Formula; Symmetry; Method; ε_s; expt.
trigonal BaSb2O6; P-31m; DFT (PBE); 10.2; -
zinc-blende GaP; -; DFT (PBEsol); 12.6; static permittivity 11.15 (zinc blende, far-infrared measurements)